Within HSE06 hybrid DFT, lead hafnium oxide [P4mm, no. 99] is found to have a computed direct gap E$_{g}$,dir of 3.727 eV. In experiments on PbHfO3 (perovskite, Pbam), the band gap is 3.4 eV (optical measurement).
Within r2SCAN meta-GGA, GaAlAs2 [Cm] is found to have a computed direct gap E$_{g}$,dir of 1.284 eV.
Within HSE06@PBE, WMo$_{3}$S$_{4}$Se$_{4}$ [P3m1, no. 156] (+2.4% (0001) biaxial strain) is found to have a computed direct gap E$_{g}$,dir of 1.542 eV.
Zn$_{2}$Sn$_{3}$O$_{8}$ [P6$_{3}$mc, no. 186] (-3% (0001) biaxial strain, out-of-plane dimension fixed) was studied in HSE06@PBE, where its computed direct gap E$_{g}$,dir equals 3.686 eV.
plumbous bromide [P4$_{2}$/mnm, no. 136] was studied in r2SCAN meta-GGA, where its computed direct gap E$_{g}$,dir equals 3.024 eV. As measured, PbBr2 (Pnma) has a band gap of 4.1 eV (8 K, two-photon excitation spectroscopy).
Ga$_{2}$Al$_{3}$Sb$_{5}$ [Imm2, no. 44] was studied in DFT (PBEsol), where its computed direct gap E$_{g}$,dir equals 0.786 eV.
Within GW (G0W0@PBEsol), wurtzite ZnSe [P63mc] is found to have a computed direct gap E$_{g}$,dir of 2.367 eV. In experiments on ZnSe (P63mc), the band gap is 2.8 eV (wurtzite, 0 K, direct).
MgZn$_{3}$O$_{4}$ [Cc, no. 9] (-3% (001) biaxial strain) was studied in GLLB-SC, where its computed direct gap E$_{g}$,dir equals 3.225 eV. Experiment gives Mg0.25Zn0.75O (alloy, wurtzite, P63mc) a band gap of 3.8 eV (film, 300 K, optical absorption).
YInGa4N6 [Cm] (+3.6% biaxial strain in the (010) plane, other dimensions held) was studied in HSE06@PBE, where its computed direct gap E$_{g}$,dir equals 2.009 eV.
silicon(IV) oxide [P6$_{4}$22, no. 181] (uniaxially strained by +1.5% along [1$\bar{1}$00], zero transverse strain) was studied in HSE06@PBE, where its computed direct gap E$_{g}$,dir equals 7.594 eV. In the lab, unstrained SiO2 (P42/mnm) shows an optical gap of 8.75 eV (single crystal, 290 K, optical absorption threshold).
Hf$_{2}$TiSiO$_{8}$ [I$\bar{4}$m2, no. 119] was studied in HSE06 hybrid DFT, where its computed direct gap E$_{g}$,dir equals 5.681 eV.
In$_{3}$GaSe$_{3}$S [P3m1, no. 156] was studied in HSE06@PBE, where its computed direct gap E$_{g}$,dir equals 1.055 eV.
GaAl2PAs2 [Cm] was studied in AM05, where its computed direct gap E$_{g}$,dir equals 1.636 eV.
Sr$_{4}$As$_{2}$O [I4/mmm, no. 139] (at the lattice parameters of Ba$_{4}$As$_{2}$O) was studied in HSE06 hybrid DFT, where its computed direct gap E$_{g}$,dir equals 1.436 eV.
NaCl-type barium monosulfide was studied in HSE06@PBE, where its computed direct gap E$_{g}$,dir equals 3.246 eV. Experiment gives it a smallest direct gap of 3.94 eV (NaCl type, single crystal, 2 K, direct gap at X point).
Within GW (G0W0@PBE), Al$_{4}$SbAs$_{3}$ [P$\bar{4}$3m, no. 215] (+1.5% (001) biaxial strain) is found to have a computed direct gap E$_{g}$,dir of 1.161 eV.
Within DFT (PBEsol), GeTiO$_{4}$ [Cmmm, no. 65] (at the lattice parameters of GeSiO$_{4}$) is found to have a computed direct gap E$_{g}$,dir of 1.499 eV.
Within HSE06+D3(BJ), w-BN [P63mc] is found to have a computed direct gap E$_{g}$,dir of 9.970 eV. In the lab, BN (hexagonal (layered), P63/mmc) shows a smallest direct gap of 6.42 eV (film, 300 K, photocurrent excitation spectroscopy).
tetragonal Ag2ZnGeS4 [I-4] (biaxial ε_∥ = -1.5%, (001) plane) was studied in GLLB-SC, where its computed direct gap E$_{g}$,dir equals 2.064 eV. When unstrained Ag2ZnGeS4 (tetragonal, I-42m) is measured, the band gap is 2.5 eV.
Within r2SCAN meta-GGA, Pb2TiSnO6 [Amm2] is found to have a computed direct gap E$_{g}$,dir of 2.753 eV.
GaAlN$_{2}$ [P3m1, no. 156] was studied in DFT (PBE), where its computed direct gap E$_{g}$,dir equals 2.879 eV.
Within GW (G0W0@PBEsol), S [P3121] is found to have a computed direct gap E$_{g}$,dir of 3.302 eV.
RbCuTe [P4/nmm, no. 129] was studied in HSE06 hybrid DFT, where its computed direct gap E$_{g}$,dir equals 1.177 eV.
BaNCTeCl [P21/m] (-1.2% biaxial strain in the (100) plane) was studied in HSE06@PBE, where its computed direct gap E$_{g}$,dir equals 3.440 eV.